Compound & Symmetry & Case & Method & Result & measured \\
\hline
ZrSiC2 & P3m1 & neutral Si-on-Zr antisite (site 3 of 3), 36-atom cell & DFT-LDA & theoretical widest band gap in the vicinity of the Fermi level 0.280 eV; theoretical HOMO-LUMO energy gap ΔE$_{HL}$ 0.280 eV & - \\
Al5GaNP2As3 & Cm & neutral P-on-As antisite (site 2 of 3), 36-atom cell, from the pure elements & DFT-LDA & ΔE$_f$ -0.30 eV & - \\
SrHg & No. 221 & $\mathrm{Ga_{Hg}}$, 1 in 16 & DFT (r2SCAN) & mean density of states in a window of roughly ±0.4 eV centred on E$_F$ 0.643 states/eV per atom & - \\
Ca3BN3 & P4/mmm & (110) surface, 7.5 Å film & DFT (PBEsol) & E$_{vac}$ − E$_{CBM}$ 2.08 eV & - \\
HfTiO$_4$ (hafnium titanate) & No. 18 & $\mathrm{Nb_{Ti}}$, 1 in 4 & DFT (r2SCAN) & unit-cell edge length a 4.732 Å; b lattice parameter 5.115 Å; c lattice constant 5.653 Å; mean dopant–neighbour distance over the 6 closest atoms 2.014 Å; change in average atomic volume 1.899 % & - \\
PdTe2 & P-3m1 & (10-10) surface, 7.0 Å film & SevenNet-0 (machine-learned potential) & γ$_{surf}$ 0.13 J/m^2 & - \\
beta-germanium(IV) nitride & - & (0001) slab, 4.6 Å film & PBE+D3 & E$_{vac}$ − E$_{CBM}$ 5.72 eV & - \\
Na2LiSbO4 & P-6m2 & neutral Na-on-Li antisite, under -1% of biaxial strain in the (0001) plane (on the ordered crystal's own axes), 32-atom cell & DFT (PBE) & theoretical widest band gap in the vicinity of the Fermi level 0.285 eV; theoretical HOMO-LUMO energy gap ΔE$_{HL}$ 0.000 eV & - \\
2H-silicon & - & (0001) slab, 19.1 Å film, hydrogen-capped & DFT (PBE) & slab thickness between the outermost non-H nuclei 16.66 Å; smallest separation between two non-hydrogen atoms 2.355 Å & - \\
chalcopyrite CuInSe2 & I-42d & (110) surface, 8.3 Å film & PBE+D3(BJ) & VBM depth below vacuum 5.01 eV & CuInSe2 (I-42d): ionisation energy 5.65 eV (single crystal, (011) face, photoelectron spectroscopy) \\
LaRuSi & No. 129 & $\mathrm{Si_{i}}$ (q = 0), 24-atom cell & DFT (PBE) & mean density of states in a window of roughly ±0.4 eV centred on E$_F$ 0.631 states/eV per atom & - \\
Ga3AlAs4 & Cm & (010) surface, 4.1 Å film & AM05 & theoretical minimum vertical band gap 1.896 eV & Ga0.75Al0.25As (alloy, F-43m): band gap 1.81 eV (film, 300 K, direct, reflectivity) \\